Simulation summary

DFT (PBEsol) predicts that tetragonal SSr$_{3}$Te$_{2}$ (I4/mmm) has a hole effective mass (harmonic mean over directions) of 0.338 m0, a shear modulus (VRH average) of 24.61 GPa, an E$_{VRH}$ of 61.03 GPa, an elastic constant C$_{11}$ of 69.39 GPa and an elastic constant C$_{12}$ of 34.03 GPa.

r2SCAN meta-GGA predicts that 33R-CSi (+3% biaxial strain in the (0001) plane, other dimensions held) has a mean nearest-neighbour distance of 1.901 Å, a shortest C–neighbor distance in the first coordination shell of 1.898 Å and a maximum first-shell bond length around carbon of 1.933 Å.

PBE0-1/3 predicts that orthorhombic In$_{2}$O$_{3}$ (Pbcn) (+3% biaxial strain in the (010) plane) (remark: without LO-TO splitting) has a highest-frequency Γ mode without LO–TO splitting of 605 cm^-1. Measurements on unstrained In2O3 (cubic bixbyite, Ia-3) find a highest zone-centre phonon of 628 cm⁻¹ (powder, 300 K, Raman scattering).

B3LYP predicts that rhombohedral NSYZn (R$\bar{3}$m) has a calculated bandgap of 2.24 eV.

r2SCAN+D3(BJ) gives orthorhombic At$_{4}$CdZn (P222$_{1}$) a calculated bandgap of 2.08 eV.

PET-MAD-S 1.6 (machine-learned potential) predicts that monoclinic CdMg$_{4}$S$_{6}$Zn (P2/m) has a lowest zone-centre optic mode frequency (negative when imaginary) of 70.79 cm^-1, an average κ$_{L}$ at room temperature of 1.498 W/m·K and an average lattice thermal conductivity of the isotopically pure crystal at room temperature of 1.505 W/m·K.

DFT (PBEsol) gives cubic Ga$_{4}$Mn (Im$\bar{3}$m) (+2% biaxial strain in the (001) plane) an electronic density of states near the Fermi level (within about 0.4 eV) of 0.412 states/eV per atom, a frequency of the highest optical mode at Γ in the computed cell of 332.2 cm^-1, a maximum local spin moment of 1.124 μ_B, a ΔE vs. the undeformed cell of 8.049 meV per atom and a mean biaxial stress (tension positive) of 3.737 GPa. Experimentally, unstrained Ga4Mn (cubic PtHg4 type, Im-3m) has an ordered moment of 0.8 μB (for Mn, 1.5 K, neutron powder diffraction).

PBEsol+D3(BJ) predicts that rhombohedral HgMgO$_{2}$ (R$\bar{3}$m) has an atomic volume of 13.0 A^3/atom.

SCAN gives CsCl-type CdLa (Pm$\bar{3}$m) an electronic density of states near the Fermi level (within about 0.2 eV) of 1.282 states/eV per atom and a ⟨v$_{F}$⟩ of 2.924 10⁵ m/s.

r2SCAN meta-GGA predicts that monoclinic Cs$_{3}$RbTe$_{4}$ (Pm) has a static dielectric constant of 8.3.

HSE06 hybrid DFT gives tetragonal GeS$_{5}$Sr$_{4}$ (I4) an atomic volume of 26.5 A^3/atom.

DFT (PBEsol) predicts that W2N (P63/mmc) (+3% biaxial strain in the (10-10) plane) has an electronic density of states near the Fermi level (within about 0.2 eV) of 0.577 states/eV per atom, a ΔE vs. the undeformed cell of 38.19 meV per atom and a mean biaxial stress (tension positive) of 16.33 GPa.

EAM (force field) gives tetragonal Al$_{5}$CoNi$_{4}$ (P4/mmm) an atomic volume of 13.3 A^3/atom.

r2SCAN meta-GGA gives tetragonal HfO$_{4}$Zr (I$\bar{4}$m2) (+1.5% biaxial strain in the (001) plane) a calculated bandgap of 4.42 eV.

DFT-LDA gives monoclinic Cl$_{2}$GaI (C2/m) (at 4.5 GPa) an atomic volume of 24.9 A^3/atom.

r2SCAN0 predicts that monoclinic As$_{2}$Cd$_{2}$PSbSi$_{2}$ (C2) (+1% uniaxial strain along [010]) has a calculated min. direct gap of 2.093 eV, a ΔE vs. the undeformed cell of 0.551 meV per atom and a tension-positive uniaxial stress of 0.731 GPa.

HSE06 hybrid DFT gives wurtzite BP (P63mc) (+0.75% biaxial strain in the (11-20) plane) a lowest zone-centre optic mode frequency (negative when imaginary) of 224.2 cm^-1.

GW (G₀W₀@HSE06) predicts that InGa3Se4Te2 (Cm) has a calculated bandgap of 1.88 eV.

DFT (PBEsol) gives hexagonal HfReSi (P$\bar{6}$2m) (on the lattice of TaReSi) an intrinsic resistivity at 300 K of 38.4 μΩ-cm.

optB86b-vdW gives Ta3WCo2 (Fmm2) an enthalpy of formation of -0.20 eV atom⁻¹.

DFT (PBEsol) predicts that AlSe (Fm-3m) (on the lattice of InSe) has an electronic density of states near the Fermi level (within about 0.2 eV) of 0.547 states/eV per atom and a ⟨v$_{F}$⟩ of 7.452 10⁵ m/s.

PET-OMAD-S (machine-learned potential) gives Sr3SSe2 (Immm) an atomic volume of 28.7 A^3/atom.

r2SCAN meta-GGA predicts that hexagonal NiPZr (P$\bar{6}$m2) has an atomic volume of 14.7 A^3/atom.

DFT-LDA gives TaVIr2 (I-4m2) (on the lattice of TaCoIr2) an electronic density of states near the Fermi level (within about 0.2 eV) of 0.895 states/eV per atom and a ⟨v$_{F}$⟩ of 3.498 10⁵ m/s.

SevenNet-l3i5 (machine-learned potential) gives CdMn2NAs (Cmcm) (remark: doubtful: it relaxed to a cell whose proportions differ from the given one's by over 8%; without LO-TO splitting) a highest-frequency Γ mode without LO–TO splitting of 661 cm^-1.

HSE06 hybrid DFT predicts that LuScTa2O8 (I-4m2) has a lowest zone-centre optic mode frequency (negative when imaginary) of -38.23 cm^-1.

DFT (PBEsol) predicts that tetragonal FePdPt$_{2}$ (P4/mmm) (+1.5% uniaxial strain along [110]) has a net magnetic moment μ of 1.06 μB per atom.

vdW-DF predicts that orthorhombic Br$_{3}$K$_{2}$Na (Immm) has an enthalpy of formation of -2.19 eV atom⁻¹.

PET-OMat-S (machine-learned potential) gives rhombohedral Cd$_{5}$S$_{2}$Se$_{3}$ (R3m) an atomic volume of 28.4 A^3/atom.

PET-OMat-S (machine-learned potential) predicts that rhombohedral MgSe$_{5}$Sn$_{4}$ (R$\bar{3}$m) (+1% biaxial strain in the (0001) plane) has an atomic volume of 26.7 A^3/atom.

DFT (PBEsol) predicts that monoclinic P$_{4}$W (C2/m) (remark: without LO-TO splitting) has a highest-frequency Γ mode without LO–TO splitting of 525 cm^-1.

r2SCAN-L predicts that Ba2FeSbO6 (Fm-3m) (remark: not the ground state) has an atomic volume of 13.4 A^3/atom.